DFT results

BaHfF6 (Cmme) | HSE06 | calculated E_gap 9.45 eV
francium potassium gold chloride (FrKAu₂Cl₆) (I-4m2, #119) | HSEsol | calculated E_gap 1.47 eV
tetragonal perovskite KNbO₃ | HSE06 | calculated E_gap 2.90 eV
barium strontium molybdenum oxide (Ba₂SrMoO₆) (P2₁/c, #14) | r2SCANh | calculated E_gap 3.46 eV
Cs₂AsBrCl₄ (Cm, #8) | HSE06 | calculated E_gap 3.90 eV
IrSi3P3 (R3m) | HSE06 | calculated E_gap 1.36 eV; vs experiment: IrSi3P3 (Cm): smallest direct gap 1.8 eV (powder, diffuse reflectance)
W₃TeSe₂S₃ (Cm, #8) | HSE06 | calculated E_gap 1.50 eV
Hf-Pd-Au-Al compound Hf₃PdAu₂Al₃ (I-4m2, #119) | r2SCAN | calculated E_gap 0.00 eV
lithium iron aluminum oxide (LiFe₄AlO₈) (C2/m, #12) | r2SCAN+U | calculated E_gap 1.73 eV
La₂Ti₂O₅Se₂ (I4/mmm, #139) | HSE06 | calculated E_gap 1.28 eV
PbFCl-type HoSF | PBE (remark: 4f levels left out) | calculated E_gap 1.32 eV
monoclinic HfO₂ | HSE06 | calculated E_gap 5.68 eV; vs experiment: band gap 6.0 eV (monoclinic, approximate)
Rb2PtI4 (P4/mmm) | HSE06 | calculated E_gap 2.47 eV
KB₂F₇ (P2₁2₁2₁, #19), start: r²SCAN | GW (G0W0@r2SCAN) | calculated E_gap 13.96 eV
calcium nickel fluoride (CaNiF₅) (Immm, #71) | r2SCAN+U | calculated E_gap 1.35 eV
rutile GeO2 (P42/mnm) | HSE06 | calculated E_gap 3.81 eV; vs experiment: band gap 4.6 eV (rutile)
LiCoGaH5 (P4/nmm) | PBE | calculated E_gap 0.00 eV
PdSe₆Br₂ (P-1, #2) | HSE06 | calculated E_gap 1.49 eV
CuCoO(PO₄) (Imma, #74) | r2SCAN+U | calculated E_gap 0.00 eV
Cs2CaSi4 (P21/m) | HSE06 | calculated E_gap 2.02 eV
NaLi2GaP2 (Pmc21) | DD-r2SCANH with spin-orbit coupling | calculated E_gap 1.68 eV
Tl₂GeTe₄ (I222, #23) | r2SCAN+rVV10 | calculated E_gap 0.38 eV
Ba2AlSbO6 (P-3m1) | r2SCANh | calculated E_gap 5.22 eV
cesium beryllium fluoride (CsBeF₃) (Ama2, #40) | r2SCAN0 | calculated E_gap 9.89 eV